DFT results

Ra2NaIO6 in No. 225 | DFT (r2SCAN) | energy to give off O2 3.29 eV per molecule | mass that the first step gives off as O2 9.2 %
Ti2CeSi2C in No. 123 | DFT (r2SCAN) | volume 16.5 Å³/atom
ScMgB in P63/mmc | DFT (r2SCAN) | bulk modulus 76 GPa
scacchite (MnCl2) in R-3m | r²SCAN+U | density 2.88 g/cm³ | energy above competing phases -528 meV/atom; vs observed: density 3 g/cm³ (298 K, X-ray lattice constants)
Co2Al2Si in P-4c2 | DFT (r2SCAN) | net moment 0.00 μB/atom
Hg2Na in No. 191 | DFT (r2SCAN) | volume 24.3 Å³/atom; vs observed: volume 23.58 Å³/atom (diffraction)
NaLuP2S6 in P-1 | DFT (r2SCAN) | net moment 0.00 μB/atom
MoI3 in P63/mcm | r²SCAN+U+rVV10 | energy of formation -0.47 eV/atom; vs observed: MoI3 (phase not stated): formation enthalpy -113 kJ/mol
Ti3B4N in R-3m | DFT-PBE | energy of formation -1.18 eV/atom
Li2MgGeSe4 in I-42m | HSEsol | net moment 0.00 μB/atom
Li2BeF4 (lithium tetrafluoroberyllate) in No. 227 | DD-r²SCANH | excess of the least direct gap over the band gap by DD-r2SCANH 0.02 eV
half-Heusler SnPtTi | hybrid DFT (HSE06) | theoretical least direct gap 2.18 eV
Cu2Ac2O5 in No. 55 | DFT (r2SCAN) | density 9.13 g/cm³ | energy above competing phases -15 meV/atom | cohesive energy 5.60 eV/atom
CrCs2O3 in No. 12 | r²SCAN+U | density 4.58 g/cm³ | energy above competing phases 13 meV/atom
huntite-type lanthanum scandium borate | DFT (r2SCAN) | density 3.80 g/cm³ | energy above competing phases -6 meV/atom | cohesive energy 7.04 eV/atom; vs observed: LaSc3(BO3)4 (phase not stated): density 3.8 g/cm³ (single crystal)
PbAuCa in No. 62 | DFT (r2SCAN) | density 9.71 g/cm³ | energy above competing phases -20 meV/atom | cohesive energy 3.44 eV/atom | states at Fermi level 0.32 per eV per atom
CrFeO3 in No. 148 | DFT-PBE | largest atomic moment 3.51 μB | magnetisation 0.47 T | lead of parallel spins over the best other order -243 meV per magnetic atom
LaNa3I6 in No. 5 | hybrid DFT (HSE06) | theoretical band gap 4.27 eV
WOsKO6 in No. 74 | r²SCAN+rVV10 | density 6.40 g/cm³ | energy above competing phases 45 meV/atom | cohesive energy 5.76 eV/atom
CsBiF6 in R-3 | DFT-PBE | energy of formation -2.23 eV/atom
Y2PtSn in Amm2, no spin | DFT (r2SCAN) | volume 24.9 Å³/atom
NaBr2 in No. 12 | DFT (r2SCAN) | energy of formation -1.18 eV/atom
La2CuAuSe4 in P2/c | r²SCAN+rVV10 | net moment 0.00 μB/atom
Sc2BrCl2 in No. 12 | r²SCAN+rVV10 | theoretical least direct gap 0.78 eV